When Hf2Ti3CN4 (space group R3m) (-3% biaxial strain in the (0001) plane) is calculated with DFT-PBE, the lattice parameter a is 3.023 Å, the unit cell dimension c is 38.69 Å, the mass per unit volume is 9.250 g/cc, the mean nearest-neighbor separation is 2.154 Å, the shortest center-to-vertex distance in the N coordination polyhedron is 2.122 Å and the largest N–ligand distance in the first coordination shell is 2.255 Å.

We ran MACE-MPA-0 (machine-learned potential) on YSi2NbO8 (space group I-4m2) and found that its average volume per atom is 11.5 Å³ per atom.

When Ti2VCu3 (space group P3m1) is calculated with PET-OMat-S (machine-learned potential), the average volume per atom is 13.8 Å³ per atom.

When beta-Nb<sub>2</sub>N (space group P-31m, #162) ((0001) in-plane biaxial strain of +2.4%) is calculated with DFT-PBE, the D(E) averaged from about 0.2 eV below to about 0.2 eV above E<sub>F</sub> is 0.416 states/eV per atom.

We ran DFT-PBE on Rb<sub>2</sub>KCs<sub>3</sub>Cl<sub>3</sub>Br<sub>3</sub> (space group Cmm2, #35) ((010) in-plane biaxial strain of +1.2%) and found that its computed bandgap energy is 4.16 eV.

We ran DFT-r2SCAN on hexagonal TiB<sub>2</sub> and found that its elastic constant C<sub>33</sub> is 468.4 GPa, its elastic constant C<sub>44</sub> is 263.9 GPa, its Poisson's ratio ν<sub>H</sub> in the Hill approximation is 0.117, its longitudinal sound speed in the polycrystalline material is 11.70 km s⁻¹, its transverse sound velocity v<sub>t</sub> of the polycrystalline aggregate is 7.706 km s⁻¹ and its Debye temperature from elastic constants is 1229 K. Experiment gives TiB2 (P6/mmm) a C33 of 458.1 GPa (single crystal, 300 K), a C44 of 263.2 GPa (single crystal, 300 K, rectangular parallelepiped resonance), a Poisson's ratio of 0.11 (AlB2 type), a longitudinal speed of sound of 10930 m/s (ceramic, about 1% porous, ultrasonic), a transverse speed of sound of 7431 m/s, or 7.431 km/s (ceramic) and a Debye temperature of 1024 K.

When CoZnO<sub>2</sub> (cobalt zinc oxide) (space group P3m1, #156) ((0001) in-plane biaxial strain of -3%) is calculated with PW91 (remark: not the ground state), the net magnetization is 0.73 μB/atom.

When Na<sub>2</sub>H<sub>2</sub>OTe (space group Pm, #6) is calculated with GW (G0W0 from PBEsol), the computed bandgap energy is 3.36 eV.

We ran LAK on TaTiW5Mo (space group R3m) and found that its D(E) averaged from about 0.2 eV below to about 0.2 eV above E<sub>F</sub> is 0.597 states/eV per atom.

When Na3VO4 (space group I-42m) is calculated with DFT-r2SCAN, the electron band mass is 2.40 m0.

When AgAuB2C2 (space group P-3m1) (-3% biaxial strain in the (0001) plane) is calculated with rev-vdW-DF2, the average volume per atom is 10.7 Å³ per atom.

When InAlO<sub>3</sub> (indium aluminum oxide) (space group Cc, #9) (uniaxial strain ∥ [010]: +3%) is calculated with PBE+D3, the electron band mass is 0.38 m0.

We ran DFT-PBE on Pt6ZnSn (space group P4/mmm) (remark: without LO-TO splitting) and found that its ω<sub>max</sub>(Γ) is 179 1/cm.

We ran DFT-PBEsol on InAg<sub>5</sub>AsO<sub>6</sub> (space group P312, #149) ((0001) in-plane biaxial strain of +1.5%) and found that its perpendicular strain ε<sub>⊥</sub> along the (0001) normal is -1.125 %.

When FeAuSi<sub>2</sub> (iron gold silicide) (space group Pmn2<sub>1</sub>, #31) is calculated with DFT-PBE, the net magnetization is 0.24 μB/atom.

We ran MACE-MPA-0+D3(BJ) (machine-learned potential) on LuGa<sub>3</sub>O<sub>6</sub> (lutetium gallium oxide) (space group Cm, #8) (remark: without LO-TO splitting) and found that its ω<sub>max</sub>(Γ) is 702 1/cm.

We ran DFT-PBEsol on stannite ZnCu<sub>2</sub>GeSe<sub>4</sub> (P = 4 GPa) and found that its average volume per atom is 20.4 Å³ per atom. As measured, ZnCu2GeSe4 (I-42m) at ambient pressure has a volume of 21.73 Å³/atom (diffraction).

When W<sub>3</sub>MoO<sub>12</sub> (tungsten molybdenum oxide) (space group I4mm, #107) is calculated with HSE06@PBE, the computed bandgap energy is 2.00 eV.

We ran DFT-PBE on Li2PdO2 (space group Immm) (+1% biaxial strain in the (100) plane) and found that its lowest zone-center optical phonon frequency (negative if imaginary) is 210.6 1/cm and its relative permittivity ε<sub>r</sub> (electronic contribution, averaged over directions) is 5.329.

When NbVO<sub>4</sub> (niobium vanadium oxide) (space group Pmn2<sub>1</sub>, #31) is calculated with PET-OMat-S (machine-learned potential), the average volume per atom is 11.8 Å³ per atom.

When Sc<sub>2</sub>BiTiO<sub>6</sub> (space group R3) is calculated with DFT-PBEsol, the ΔE<sub>f</sub> is -2.80 eV per atom.

When WMoSi4 (space group C2/m) (-1.5% uniaxial strain along [001]) is calculated with PET-MAD-S 1.6 (machine-learned potential), the average volume per atom is 13.2 Å³ per atom.

We ran B3PW91 on wurtzite AlP (space group P6<sub>3</sub>mc, #186) (P = 8 GPa) and found that its computed bandgap energy is 3.23 eV. Measurements on AlP (F-43m) at ambient pressure find a band gap of 2.45 eV (300 K).

We ran DFT-PBEsol on Mg<sub>4</sub>AsF<sub>5</sub> (space group P31m, #157) (remark: doubtful: the cell's symmetry or starting geometry may have kept it from a lower structure) and found that its average volume per atom is 16.0 Å³ per atom.

We ran DFT (LDA) on the Li-Ru-Sc compound LiRuSc<sub>2</sub> (space group Fm-3m, #225) and found that its lowest zone-center optical phonon frequency (negative if imaginary) is 169.3 1/cm.

When the Co-Ag compound CoAg<sub>3</sub> (space group Pmm2, #25) is calculated with DFT-r2SCAN, the net magnetization is 0.48 μB/atom.

We ran HSE06@PBE on Cs2SnAs2 (space group Ibam) and found that its computed bandgap energy is 1.49 eV.

When HfZrO<sub>4</sub> (hafnium zirconium oxide) (space group P-4m2, #115) (uniaxial strain ∥ [110]: +0.8%) is calculated with HSE06@PBE, the computed bandgap energy is 6.22 eV.

When the Co-Pt-Ni compound Co<sub>5</sub>Pt<sub>3</sub>Ni<sub>2</sub> (space group P2/m, #10) is calculated with DFT-PBE, the D(E) averaged from about 0.2 eV below to about 0.2 eV above E<sub>F</sub> is 1.104 states/eV per atom, the spin polarization P close to the Fermi level is -65.11 % and the largest atomic spin magnetic moment is 1.784 μB.

When the Ag-Co-Al compound AgCoAl (space group I4mm, #107) ((001)-plane biaxial strain: +4.5%, cell clamped out of plane) is calculated with DFT-PBE, the D(E) averaged from about 0.2 eV below to about 0.2 eV above E<sub>F</sub> is 0.525 states/eV per atom.

We ran DFT-r2SCAN on Cd<sub>4</sub>Mn<sub>7</sub>CoO<sub>16</sub> (cadmium manganese cobalt oxide) (space group P-4m2, #115) and found that its largest atomic spin magnetic moment is 4.220 μB.

We ran rev-vdW-DF2 on Ge<sub>2</sub>SbGaTe<sub>5</sub> (space group P3m1, #156) ((0001) in-plane biaxial strain of +0.75%) and found that its computed bandgap energy is 0.00 eV.